BiInAsSb (R3m)
functional: r2SCAN
remark: doubtful
average band velocity magnitude at E_F: 9.563 10⁵ m/s

hafnium ditelluride (HfTe2) (P-3m1)
functional: PBE
average DOS within approximately ±0.4 eV of the Fermi level: 0.266 states/eV per atom

bismuth oxyselenide (Bi2O2Se) (I4/mmm), (101)-oriented surface, 7.5 Å film
functional: HSE06@PBE
E_vac − E_CBM: 2.86 eV

2H-tungsten disulfide (P6_3/mmc)
functional: LDA
average volume per atom: 17.1 Å^3/atom
observed: volume 17.68 Å³/atom (diffraction)

Cd4SSe2Te (Pm)
functional: PET-OMat-S+D3(BJ) (machine-learned potential)
formation enthalpy: -0.52 eV atom⁻¹

AlCu2GaO4 (P-3m1)
functional: PBEsol
lattice parameter along the a axis: 2.912 Å
c lattice constant: 11.37 Å

zirconium titanate (ZrTiO4) (I4_1/a), (001)-oriented surface, 5.2 Å film
functional: rigid-ion Morse (force field)
surface energy per unit area: 1.22 J/m2

hcp zirconium, (0001)-oriented surface, 12.9 Å film
functional: PBEsol
theoretical band-gap energy: 0.00 eV
observed: bulk Zr (hexagonal, P63/mmc): band gap 0 eV (a metal, no gap)

ε-FeSi-type nickel monosilicide, (001)-oriented surface, 8.9 Å film
functional: PBEsol
mean NN distance: 2.309 Å
distance between the top and bottom atomic planes of the slab: 7.636 Å
smallest interatomic separation: 2.255 Å

Cd4S2Se3Zn (Imm2)
functional: Stillinger-Weber (force field)
average volume per atom: 25.5 Å^3/atom

Ag4InMg3 (R-3m)
functional: PBEsol
average DOS within approximately ±0.4 eV of the Fermi level: 0.259 states/eV per atom

Br2F2LiSb (Pmn2_1), (100)-oriented surface, 3.9 Å film
functional: PBEsol
VBM depth below vacuum: 6.79 eV

Sr2Cu6P5 (I4/mmm), (101) surface, 12.2 Å film
functional: r2SCAN+D4+SOC
vacuum work function: 4.00 eV

scandium aluminate (ScAlO3) (R32), Ge at the Al position (GeAl), 1 in 8
functional: r2SCAN
ΔE_sub: 5.90 eV

Al2GaInN4 (Pm), neutral In-on-Ga antisite defect (InGa), 32-atom cell
functional: PBEsol
average outward movement of the atoms coordinating the defect site: 0.154 Å
largest displacement of a host atom: 0.160 Å

cobalt aluminide (CoAl) (R-3m), (11-20)-oriented surface, 5.4 Å film
functional: PBE
vacuum work function: 4.14 eV

LiCaP (P31m), neutral Li vacancy, 27-atom cell
functional: r2SCAN
average outward movement of the atoms coordinating the defect site: -0.012 Å
largest displacement of a host atom: 0.152 Å

AuPb2 (I4/mcm)
functional: r2SCAN
average volume per atom: 26.2 Å^3/atom
observed: volume 25.13 Å³/atom (diffraction)

Ta3WSi2 (C2)
functional: RPBE
remark: doubtful: the average over energy may be far from the value at the Fermi level itself, and can even change the other way
average DOS within approximately ±0.4 eV of the Fermi level: 0.631 states/eV per atom

zinc blende cadmium sulphide
functional: CHGNet 0.3.0 (machine-learned potential)
average volume per atom: 26.2 Å^3/atom
observed: volume 24.81 Å³/atom (diffraction)

Cd2SeTe (R3m), neutral vacancy on the Cd sublattice (VCd) (next to 1 Se and 3 Te), 28-atom cell
functional: PBEsol
remark: doubtful: the moment doesn't fit the electron count, so bands are partly filled on this k-mesh
theoretical largest eigenvalue gap in the neighborhood of the Fermi level: 0.238 eV
theoretical HOMO-LUMO gap: 0.000 eV

indium monotelluride (InTe) (P6_3/mmc), atomically thin sheet, 3 layers
functional: LDA
VBM depth below vacuum: 5.13 eV

FeB-type TiSi (Pnma), (100) surface, 13.1 Å film
functional: PET-OMat-S (machine-learned potential)
surface energy per unit area: 2.27 J/m2

CsK4 (C2/m), (010)-oriented surface, 11.0 Å film
functional: r2SCAN
theoretical band-gap energy: 0.00 eV